{"formula": "K2SnCl6", "sg": "Fm-3m", "xc": "PW91", "atomic volume [Å^3/atom]": 29.7, "measured": "volume = 27.45 Å³/atom (diffraction)"}
{"formula": "Pt3NiGe2Si2", "sg": "Pm", "xc": "GGA-PBEsol", "atomic volume [Å^3/atom]": 14.8}
{"formula": "AgGaOS", "sg": "Pmm2", "case": "(010) plane strained biaxially by -1.2%", "xc": "PET-MAD-S 1.6 (machine-learned potential)", "atomic volume [Å^3/atom]": 17.0}
{"formula": "BeHg2Zn2O5", "sg": "C2/m", "xc": "AM05", "atomic volume [Å^3/atom]": 11.7}
{"formula": "zinc-blende Sn0.5Ge0.5", "case": "at 1.5 gigapascals", "xc": "GGA-PBE", "atomic volume [Å^3/atom]": 29.1}
{"formula": "GeO2", "sg": "I4/mmm", "xc": "PET-OMat-S (machine-learned potential)", "atomic volume [Å^3/atom]": 21.7, "measured": "GeO2 (P42/mnm): volume = 9.22 Å³/atom (diffraction)"}
{"formula": "NbRuCoAl", "sg": "P4mm", "case": "(001) plane strained biaxially by -0.8%", "xc": "GGA-PBEsol", "atomic volume [Å^3/atom]": 13.5}
{"formula": "AgCu2Al3", "sg": "Fmm2", "case": "+1.6% biaxial strain in the (001) plane", "xc": "r²SCAN", "atomic volume [Å^3/atom]": 15.0}
{"formula": "cubic perovskite LaAlO3", "case": "(111) plane strained biaxially by +2%", "xc": "RPBE+D3", "atomic volume [Å^3/atom]": 11.4, "measured": "unstrained LaAlO3 (Pm-3m): volume = 11.11 Å³/atom (diffraction)"}
{"formula": "jacutingaite-type Pd2HgSe3", "xc": "GGA-PBE", "atomic volume [Å^3/atom]": 21.9}
{"formula": "NaHgBr2", "sg": "R-3m", "xc": "r²SCAN", "atomic volume [Å^3/atom]": 28.5}
{"formula": "ordered Si2.5Ge0.5C2", "sg": "I-4m2", "case": "+1.5% axial strain in the [001] direction", "xc": "GGA-PBEsol", "atomic volume [Å^3/atom]": 12.0}
{"formula": "Hg-1223 (HgBa2Ca2Cu3O8)", "case": "+2.4% axial strain in the [100] direction", "xc": "r²SCAN", "atomic volume [Å^3/atom]": 15.1}
{"formula": "In3P2As", "sg": "Cc", "xc": "PET-OMat-S+D3(BJ) (machine-learned potential)", "atomic volume [Å^3/atom]": 26.5}
{"formula": "Ti3SiO8", "sg": "Pm", "xc": "PET-OMAD-S (machine-learned potential)", "atomic volume [Å^3/atom]": 15.4}
{"formula": "MnV2O4", "sg": "Fd-3m", "xc": "CHGNet 0.3.0 (machine-learned potential)", "atomic volume [Å^3/atom]": 11.7, "measured": "volume = 11.04 Å³/atom (diffraction)"}